Computed values

## ordered Sr1.5Ca0.5SO (space group Cmmm)
MACE-MPA-0+D3(BJ) (machine-learned potential) results
ΔHf: -2.42 eV per atom

## CoAuP (space group P4/nmm)
N12 results
remark: doubtful: it relaxed to a cell whose proportions differ from the given one's by over 8%
lowest optical phonon frequency at Γ (imaginary shown as negative): 57.90 1/cm

## ordered W0.5Mo0.5S1.5Se0.5 (space group P3m1), +3.6% uniaxial strain along [0001], other dimensions held
GFN1-xTB (tight binding) results
remark: doubtful: it relaxed to a cell whose proportions differ from the given one's by over 8%
computed energy band gap: 0.66 eV

## BeZn4S3Te2 (space group R3m), -2% biaxial strain in the (10-10) plane
r2SCAN results
remark: without LO-TO splitting
highest optical phonon frequency at Γ: 529 1/cm

## yttrium sulfide (space group R-3)
r2SCAN results
lowest optical phonon frequency at Γ (imaginary shown as negative): 93.10 1/cm
average electronic part of the relative permittivity: 5.222
isotropically averaged refractive index n(λ → ∞): 2.285
birefringence (ne − no): -0.120
experiment: Y2S3 (P21/m): refractive index = 2.61 (at 589 nm, only one index listed)

## LiRhS2 (space group P-3m1)
HSE06 results
computed energy band gap: 1.96 eV

## Heusler Co2FeSn (space group Fm-3m)
PBEsol results
remark: without LO-TO splitting
highest optical phonon frequency at Γ: 237 1/cm

## K2HfCl2I4 (space group C2/m)
HSE06 results
remark: without LO-TO splitting
highest optical phonon frequency at Γ: 292 1/cm

## CsRbTe (space group F-43m)
GW (G₀W₀@HSE06) results
computed energy band gap: 3.38 eV

## manganese(III) fluoride (space group Pm-3m)
SevenNet-l3i5 (machine-learned potential) results
volume: 14.8 Å^3/atom
experiment: MnF3 (C2/c): volume = 12.55 Å³/atom (diffraction)

## ordered In0.5Ga0.5S0.25Se0.75 (space group Pm), -2% biaxial strain in the (001) plane
r²SCAN+D3(BJ) results
remark: without LO-TO splitting
highest optical phonon frequency at Γ: 315 1/cm

## NiCoO2 (space group R-3m), on the lattice of PtCoO2
r²SCAN+rVV10 results
computed energy band gap: 0.00 eV

## Be6ZnS2Se5 (space group R3m)
PBEsol results
elastic-constant Debye temperature TD: 452.2 K

## Li2ZnSi (space group F-43m)
PBEsol results
Voigt–Reuss–Hill shear modulus: 55.43 GPa
VRH Young's modulus: 127.8 GPa
C11: 104.8 GPa
C12: 39.51 GPa
C44: 78.99 GPa

## Sr3BPO3 (space group P63/mmc)
HSE06 results
computed energy band gap: 2.92 eV

## In2As (space group P6_3/mmc)
HSE06 results
ΔHf: 0.04 eV per atom

## ordered CsSnBr2Cl0.5I0.5 (space group Amm2)
SCAN results
remark: doubtful: it includes the strain energy of another functional's geometry
excess enthalpy over a mechanical mixture of Amm2 Cs2Sn2Cl5I and Amm2 Cs2Sn2Br5I: -0.916 meV/atom

## Cu2ThBr6 (space group P-31m)
SCAN results
remark: doubtful
conduction-band effective mass: 0.52 m_0

## GaAlBAs3 (space group Imm2)
PET-MAD-S 1.6 (machine-learned potential) results
lowest optical phonon frequency at Γ (imaginary shown as negative): 90.28 1/cm
orientation-averaged phonon thermal conductivity at room temperature: 40.19 W/m·K
κl,avg (300 K, no isotope scattering): 41.18 W/m·K

## BaZrSi2O7 (space group C2)
r2SCAN results
remark: doubtful
direction-averaged hole mass mh (harmonic mean): 2.069 m_0

## ordered Ge0.25Si0.75 (space group P-6m2)
SOGGA11-X results
computed Eg (direct): 3.100 eV

## In6PSb3As2 (space group C2)
r²SCAN+D3(BJ) results
volume: 30.7 Å^3/atom

## B5PAs2Sb2 (space group Imm2)
PET-OMat-S (machine-learned potential) results
volume: 15.2 Å^3/atom

## Cu2ZnI4 (space group I-42m), -1% uniaxial strain along [100]
GFN1-xTB (tight binding) results
computed energy band gap: 2.85 eV
experiment: Cu2ZnI4 (I-42m): band gap = 3.1 eV (film, optical absorption)

## moganite (silica), +3% biaxial strain in the (100) plane
PBEsol results
strain energy: 3.058 meV/atom
average in-plane stress (tensile positive): 1.211 GPa

## MoSi (space group P4/nmm), on the lattice of MoAl
r2SCAN results
density of states within about 0.2 eV of the Fermi energy: 0.304 states/eV per atom
average Fermi velocity: 4.029 10⁵ m/s

## SrYCuS3 (space group Cmcm)
vdW-DF-cx results
direction-averaged hole mass mh (harmonic mean): 0.587 m_0

## MgY2Cu (space group P4mm), on the lattice of MgY2Ag
LDA+SOC results
density of states within about 0.2 eV of the Fermi energy: 1.285 states/eV per atom
maximum atom-resolved spin moment: 0.003 Bohr magnetons

## ordered Mg0.5Hg0.5Te0.75Se0.25 (space group Cm)
r²SCANh results
remark: doubtful: it includes the strain energy of another functional's geometry
excess enthalpy over a mechanical mixture of Cm MgHgSe2 and Cm MgHgTe2: -10.07 meV/atom

## La2AsTe (space group R-3m), +0.5% biaxial strain in the (11-20) plane
r²SCAN+SOC results
volume: 32.1 Å^3/atom

## Mg4Zn2In (space group R-3m)
PET-MAD-S 1.6 (machine-learned potential) results
volume: 20.6 Å^3/atom

## MgCd6O7 (space group Imm2)
PBEsol results
volume: 15.4 Å^3/atom